DFT results

Task: estimate the DFT-PBEsol result for ordered Sn0.5Si0.5O2 (space group Cmmm, orthorhombic) (+3% shear deformation between [010] and [100]).
Answer: theoretical Eg (direct) 2.090 eV

Task: estimate the HSE06@PBE result for Ga2AlN3 (space group R3) (-1.2% biaxial strain in the (0001) plane).
Answer: theoretical Eg (direct) 3.768 eV
In experiments on Ga2AlN3 (alloy, P63mc), the band gap is 4.09 eV (film, photoluminescence peak).